DFT results

Calculations on 6R-lead diiodide with GW (G₀W₀@PBEsol) yield a calculated direct band gap of 3.093 eV. Experimentally, PbI2 (hexagonal, P-3m1) has a band gap of 2.32 eV (298 K).
Calculations on the tantalum vanadium oxide Ta3VO10 in Pm, monoclinic with GLLB-SC yield a calculated direct band gap of 3.087 eV.
With HSE06@PBE, we obtain for potassium hexafluorotantalate in P42/mcm, tetragonal a calculated direct band gap of 8.990 eV.
With HSE06@PBE, we obtain for MoSTe in P63mc, hexagonal a calculated direct band gap of 1.857 eV.
Calculations on Co3InSnS2 in R-3m (+1.5% biaxial strain in the (11-20) plane) with hybrid DFT (HSE06) yield a calculated direct band gap of 1.083 eV.
With DFT-PBE, we obtain for HfGeSi2O8 in P3m1, trigonal (at p = 4.5 GPa) a calculated direct band gap of 4.063 eV.
Calculations on GeSiO4 in Cmmm, orthorhombic ((100) plane strained biaxially by +2%) with HSE06@PBE yield a calculated direct band gap of 4.442 eV.
With hybrid DFT (HSE06), we obtain for Sb2SeTe2 in R3m, rhombohedral a calculated direct band gap of 0.338 eV. Experimentally, Sb2SeTe2 (alloy, R-3m) has a band gap of 0.24 eV (300 K, infrared transmission).
With hybrid DFT (HSE06), we obtain for a sheet of W2S3Se (-1% uniaxial strain in its plane, at right angles to a shortest lattice vector) a calculated direct band gap of 2.490 eV.
Calculations on CsKTeCl6 in F-43m, cubic (uniaxially strained by +2% along [110], zero transverse strain) with DFT (r2SCAN) yield a calculated direct band gap of 3.079 eV.
Calculations on CuAu-ordered GaAlN2 with HSE06@PBE yield a calculated direct band gap of 3.932 eV.
With DFT-PBEsol, we obtain for Ca2TiSiO6 in Fm-3m, cubic ((001) plane strained biaxially by +4.5%) a calculated direct band gap of 2.197 eV.